In₄GaBAs₆ (P1, No. 1), neutral Ga-on-In antisite (Ga_In) (site 4 of 4), 36 atoms per supercell | HISS+SOC | theoretical largest energy gap near the Fermi level: 0.538 eV | theoretical HOMO-LUMO gap: 0.538 eV
In₂Ga₂P₃As (Amm2, No. 38), neutral P-on-In antisite (P_In), 32 atoms per supercell | B1WC | theoretical largest energy gap near the Fermi level: 0.684 eV | theoretical HOMO-LUMO gap: 0.684 eV
Cu2CdSiS3Te (Cm), As substituting for S (site 1 of 2), 1 in 12 | HSE06 | theoretical largest energy gap near the Fermi level: 1.080 eV | theoretical HOMO-LUMO gap: 0.000 eV
magnesium cadmium zinc oxide Mg₄CdZnO₆ (C2/m, No. 12), neutral Mg vacancy (V_Mg) (site 1 of 2), 24 atoms per supercell | DD-PBE0 (remark: doubtful: a hybrid seldom loses a moment, so this one has probably kept a false state from its start) | theoretical largest energy gap near the Fermi level: 3.005 eV | net μ_spin per cell: 0.000 μ_B | largest atomic spin magnetic moment: 0.579 μ_B
Cd2Zn2S3Se (Fmm2), Cu substituting for Zn, 10% Cu | HSEsol | theoretical largest energy gap near the Fermi level: 1.184 eV | theoretical HOMO-LUMO gap: 0.785 eV | net μ_spin per cell: 1 μ_B | largest atomic spin magnetic moment: 0.496 μ_B
KSb₂Se₄ (P-1, No. 2), neutral Se-on-Sb antisite (Se_Sb) (3-fold site), 28 atoms per supercell | HSE06 | theoretical largest energy gap near the Fermi level: 0.618 eV | theoretical HOMO-LUMO gap: 0.000 eV
ordered GaP₀.₁₂₅As₀.₈₇₅ (R3, No. 146), substitutional Al impurity at the Ga site (Al_Ga) (site 2 of 4), 1/16 substitution | HISS | theoretical largest energy gap near the Fermi level: 0.466 eV | theoretical HOMO-LUMO gap: 0.466 eV
lithium lanthanum iron oxide LiLa₂FeO₆ (R-3, No. 148), substitutional Ti impurity at the Li site (Ti_Li), 1/4 substitution | CAM-B3LYP (remark: not the ground state) | theoretical largest energy gap near the Fermi level: 5.242 eV | theoretical HOMO-LUMO gap: 5.242 eV | net μ_spin per cell: 15 μ_B | largest atomic spin magnetic moment: 3.364 μ_B
ordered Ge₀.₄₃₇₅Si₀.₅₆₂₅ (Cm, No. 8) | revTPSS | theoretical largest energy gap near the Fermi level: 0.444 eV | theoretical HOMO-LUMO gap: 0.444 eV
α-AgGaO2 (R-3m), Br substituting for O, 7.14% Br | LDA | theoretical largest energy gap near the Fermi level: 0.383 eV | theoretical HOMO-LUMO gap: 0.000 eV; vs observed: undoped AgGaO2 (α, R-3m): band gap 2.4 eV
Cd₆SSe₂Te₃ (Pmm2, No. 25), neutral Cu interstitial defect (Cuᵢ), 24 atoms per supercell | HSE06 | theoretical largest energy gap near the Fermi level: 1.114 eV | theoretical HOMO-LUMO gap: 0.000 eV
tetragonal KNbO₃ | HSE06 | theoretical largest energy gap near the Fermi level: 2.955 eV | theoretical HOMO-LUMO gap: 2.955 eV
barium lanthanum ruthenium oxide Ba₂LaRuO₆ (R-3, No. 148) | HSE06 (remark: not the ground state) | theoretical largest energy gap near the Fermi level: 2.261 eV | theoretical HOMO-LUMO gap: 2.261 eV | largest atomic spin magnetic moment: 1.904 μ_B; vs observed: Ba2LaRuO6 (P-1): ordered moment 1.96 μB (powder, for Ru, neutron diffraction)
thortveitite-type Sc2Ge2O7 (C2/m), Se substituting for Ge, 1 in 8 | LDA | theoretical largest energy gap near the Fermi level: 3.381 eV | theoretical HOMO-LUMO gap: 3.381 eV
Zr₂TiGeO₈ (C222, No. 21), substitutional Hf impurity at the Ti site (Hf_Ti), 1/4 substitution | PBEsol | theoretical largest energy gap near the Fermi level: 2.956 eV | theoretical HOMO-LUMO gap: 2.956 eV
Rb3NiF7 (P4/mbm), neutral Rb vacancy (10-fold site), 44-atom cell | HSE12s | theoretical largest energy gap near the Fermi level: 3.166 eV | theoretical HOMO-LUMO gap: 0.046 eV | net μ_spin per cell: 0.944 μ_B | largest atomic spin magnetic moment: 0.477 μ_B
PbSe2 (Pnnm) | r²SCAN | theoretical largest energy gap near the Fermi level: 0.590 eV | theoretical HOMO-LUMO gap: 0.590 eV
Cd₅S₂Se₂Te (P1, No. 1), neutral Te-on-Se antisite (Te_Se) (site 2 of 2), 30 atoms per supercell | HSE06 | theoretical largest energy gap near the Fermi level: 1.302 eV | theoretical HOMO-LUMO gap: 1.302 eV
Cu2CdSiSe4 (Pmn21), Nb substituting for Cd, 1 in 4 | r²SCAN | theoretical largest energy gap near the Fermi level: 0.405 eV | theoretical HOMO-LUMO gap: 0.042 eV
Hg₇Se₂Te₅ (Cm, No. 8) | B3LYP+SOC | theoretical largest energy gap near the Fermi level: 0.473 eV | theoretical HOMO-LUMO gap: 0.473 eV
Ba4Ta2O9 (P63/m) | ωB97X | theoretical largest energy gap near the Fermi level: 10.29 eV | theoretical HOMO-LUMO gap: 10.29 eV
Cs2LiMnH6 (P-3m1), O substituting for H, 5.56% O | r²SCAN | theoretical largest energy gap near the Fermi level: 1.325 eV | theoretical HOMO-LUMO gap: 0.456 eV
Sr3CaF8 (I4/mmm) | B3PW91 | theoretical largest energy gap near the Fermi level: 9.374 eV | theoretical HOMO-LUMO gap: 9.374 eV
SrCaMgPSb (Cc) | CAM-B3LYP | theoretical largest energy gap near the Fermi level: 4.220 eV | theoretical HOMO-LUMO gap: 4.220 eV
sodium scandium chromium selenide Na₂ScCrSe₄ (P2/m, No. 10), substitutional Cl impurity at the Se site (Cl_Se) (next to 1 Cr, 3 Na and 2 Sc), 1/16 substitution | GW (G₀W₀@r²SCAN) (remark: doubtful) | theoretical largest energy gap near the Fermi level: 0.953 eV | theoretical HOMO-LUMO gap: 0.953 eV
Ga2Al4As5Sb (R3) | HSE06 | theoretical largest energy gap near the Fermi level: 1.431 eV | theoretical HOMO-LUMO gap: 1.431 eV
Li2NbVSe4 (P-6m2), Na substituting for Li, 1 in 8 | PBEsol | theoretical largest energy gap near the Fermi level: 0.353 eV | theoretical HOMO-LUMO gap: 0.353 eV
hexagonal YGaO₃ (P6₃cm, No. 185), substitutional Fe impurity at the Ga site (Fe_Ga), 1/6 substitution | HSE06 (remark: doubtful) | theoretical largest energy gap near the Fermi level: 3.649 eV
osmium thallium chloride OsTlCl₆ (R-3m, No. 166), neutral Tl vacancy (V_Tl), 32 atoms per supercell | HISS | theoretical largest energy gap near the Fermi level: 2.193 eV | net μ_spin per cell: 1 μ_B | largest atomic spin magnetic moment: 2.011 μ_B
rubidium copper titanium sulfide Rb₂Cu₂TiS₄ (P4₂/mcm, No. 132) | GW (G₀W₀@r²SCAN) | theoretical largest energy gap near the Fermi level: 2.861 eV | theoretical HOMO-LUMO gap: 2.861 eV; vs observed: band gap 2.19 eV (optical absorption)
copper indium telluride CuInTe₂ (I-42d, No. 122) | HSE06 | theoretical largest energy gap near the Fermi level: 1.060 eV | theoretical HOMO-LUMO gap: 1.060 eV; vs observed: band gap 0.95 eV
AuSiAs (P1), Sn substituting for Si (site 2 of 2), 1 in 12 | r²SCAN0 | theoretical largest energy gap near the Fermi level: 1.536 eV | theoretical HOMO-LUMO gap: 1.536 eV